Computed values

Within G0W0 with spin-orbit coupling, SrInF5 (strontium indium fluoride) (C2/c) is found to have a computed band gap of 8.68 eV. Within HSE06, RbTbO2 (rubidium terbium oxide) (R-3m) (remark: 4f levels left out) is found to have a computed band gap of 5.05 eV. Within HSE06, LaAs2 (lanthanum diarsenide) (P2_1/c) is found to have a computed band gap of 0.44 eV. marcasite-type RuP2 (Pnnm) was studied in HSEsol, where its computed band gap equals 1.03 eV. Experimentally, it has an optical gap of 0.8 eV (300 K, direct). Nb3H2 (niobium hydride) (C2/m) was studied in r2SCAN, where its computed band gap equals 0.00 eV. Within HSE06, Li2MgGeO4 (lithium magnesium germanate) (Pc) is found to have a computed band gap of 5.90 eV. Experimentally, Li2MgGeO4 (orthorhombic Pmn2_1, Pmn21) has a band gap of 5.47 eV (powder, 300 K, diffuse reflectance spectroscopy). Ba2MgH6 (barium magnesium hydride) (P-3m1) was studied in HSE06, where its computed band gap equals 3.88 eV. Within HSE06, BaLa2PtO5 (barium lanthanum platinum oxide) (P4/mbm) is found to have a computed band gap of 3.66 eV. intermetallic Nb2MoRu (Fm-3m) was studied in r2SCAN, where its computed band gap equals 0.00 eV. PdP2 (palladium diphosphide) (C2/c) was studied in HSE06, where its computed band gap equals 1.01 eV. In the lab, it shows a band gap of 0.65 eV. In7Te (Fm-3m) was studied in r²SCAN+rVV10, where its computed band gap equals 0.00 eV. scheelite-type scandium vanadate (I4_1/a) was studied in r2SCAN, where its computed band gap equals 2.77 eV. As measured, ScVO4 (I41/amd) has an optical gap of 3.49 eV (77 K, lowest band of the luminescence excitation spectrum).